Computed values

In experiments on FeTiO3 (ilmenite, R-3), the highest zone-centre phonon is 681.7 cm⁻¹ (300 K, Raman spectroscopy).
Q: What does hybrid DFT (HSE06) give for iron(II) titanate (FeTiO3) in #2?
A: The highest Γ-point phonon frequency without LO–TO splitting (HSE06) is 706 cm-1, the maximum IR mode intensity calculated with HSE06 is 938 km/mol per formula unit, the HSE06 total integrated infrared absorption intensity per unit volume is 115.41 km/mol per Å³ and the HSE06-calculated ratio of the strongest infrared line's strength to the summed strength of all lines is 15 %.